DFT results

- tetragonal K₄I₂BrCl in #139: PBEsol orientationally averaged effective hole mass (harmonic average) 0.684 mₑ, VRH shear modulus G 8.45 GPa, E_VRH 21.68 GPa, max. Γ phonon freq. (computed cell) 132.9 cm^-1, ν_VRH 0.282, longitudinal sound speed in the polycrystalline material 2.925 km/s
- MnP₂SnSeS₅, two-dimensional structure: LDA orientationally averaged effective hole mass (harmonic average) 0.825 mₑ, highest spin magnetic moment among all atomic sites 4.036 Bohr magnetons
- rhombohedral La₄Hf₃ZrO₁₄ in #166: PBEsol (remark: doubtful) orientationally averaged effective hole mass (harmonic average) 0.760 mₑ
- ScBS3 in R-3c: PBE orientationally averaged effective hole mass (harmonic average) 0.572 mₑ, VRH shear modulus G 32.75 GPa, E_VRH 85.24 GPa, c11 137.6 GPa, c12 59.53 GPa, c13 48.60 GPa
- orthorhombic SiTeS in #24: PW91 orientationally averaged effective hole mass (harmonic average) 0.754 mₑ, VRH shear modulus G 13.60 GPa, E_VRH 32.78 GPa, max. Γ phonon freq. (computed cell) 484.4 cm^-1, mixing enthalpy with respect to I4̄2d SiS₂ and I4̄2d SiTe₂ 32.56 meV atom⁻¹, ν_VRH 0.205
- 3R-molybdenum disulfide in #160: optB86b-vdW orientationally averaged effective hole mass (harmonic average) 0.683 mₑ [experiment: MoS2 (2H, P63/mmc): hole mass = 0.8 m_e (in the basal plane, 20 K, ARPES)]
- r-boron nitride in #160, two-dimensional structure, 4-layer: LDA (VWN) orientationally averaged effective hole mass (harmonic average) 1.093 mₑ
- triclinic Na₁₀In₂Se₃S₅ in #1: PBEsol orientationally averaged effective hole mass (harmonic average) 0.583 mₑ, mixing enthalpy with respect to P21/m Na₅InS₄ and P21/m Na₅InSe₄ 0.819 meV atom⁻¹
- Cu4Br3Cl in P-43m: LDA orientationally averaged effective hole mass (harmonic average) 0.582 mₑ, VRH shear modulus G 10.15 GPa, E_VRH 28.90 GPa, max. Γ phonon freq. (computed cell) 258.0 cm^-1, mixing enthalpy with respect to F4̄3m CuCl and F4̄3m CuBr 2.497 meV atom⁻¹, ν_VRH 0.424
- orthorhombic Ga₃AlP₃Sb in #25: PBEsol orientationally averaged effective hole mass (harmonic average) 0.294 mₑ, VRH shear modulus G 44.40 GPa, E_VRH 111.3 GPa, max. Γ phonon freq. (computed cell) 419.8 cm^-1
- rhombohedral Cd₂Ti₃O₈ in #166: r2SCAN orientationally averaged effective hole mass (harmonic average) 1.973 mₑ
- orthorhombic thallium lead iodide (TlPbI₃) in #63: PBEsol (remark: doubtful) orientationally averaged effective hole mass (harmonic average) 0.637 mₑ
- monoclinic ZnPS₃ in #12, two-dimensional structure, 3-layer: BLYP+D3 orientationally averaged effective hole mass (harmonic average) 0.483 mₑ
- orthorhombic GaTeCl in #58, two-dimensional structure, 2-layer: PBE+D3(BJ) orientationally averaged effective hole mass (harmonic average) 0.282 mₑ
- monoclinic CdZnAlGa₃O₈ in #8: PBE (remark: doubtful) orientationally averaged effective hole mass (harmonic average) 1.643 mₑ
- monoclinic Zn₂GeSiN₄ in #7: PBE orientationally averaged effective hole mass (harmonic average) 1.099 mₑ
- orthorhombic CdHg₃I₅Br₃ in #25: LDA (remark: doubtful) orientationally averaged effective hole mass (harmonic average) 0.469 mₑ
- tetragonal Sr₄HfZrTi₂O₁₂ in #139: PBE (remark: doubtful) orientationally averaged effective hole mass (harmonic average) 1.327 mₑ
- monoclinic Na₅Cl₃Br₂ in #12: PBEsol (remark: doubtful) orientationally averaged effective hole mass (harmonic average) 1.361 mₑ
- rhombohedral HfZr₅N₈ in #166: PBEsol orientationally averaged effective hole mass (harmonic average) 0.619 mₑ, mixing enthalpy with respect to Fd3̄m Hf₃N₄ and Fd3̄m Zr₃N₄ -2.951 meV atom⁻¹
- tetragonal NaAgAu₂F₈ in #97: PBEsol+D3(BJ) (remark: doubtful) orientationally averaged effective hole mass (harmonic average) 5.774 mₑ
- Sn6MgZnO8 in P1: PBEsol orientationally averaged effective hole mass (harmonic average) 1.047 mₑ, mixing enthalpy with respect to P1̄ Sn₃ZnO₄ and P1̄ Sn₃MgO₄ -0.559 meV atom⁻¹
- monoclinic InGaSe₂ in #6: PBE+D3(BJ) orientationally averaged effective hole mass (harmonic average) 0.150 mₑ
- cubic Mg₈SiGe₃ in #221: r2SCAN orientationally averaged effective hole mass (harmonic average) 0.213 mₑ, VRH shear modulus G 49.90 GPa, E_VRH 116.0 GPa, max. Γ phonon freq. (computed cell) 341.4 cm^-1, mixing enthalpy with respect to Fm3̄m Mg₂Si and Fm3̄m Mg₂Ge -0.003 meV atom⁻¹, ν_VRH 0.162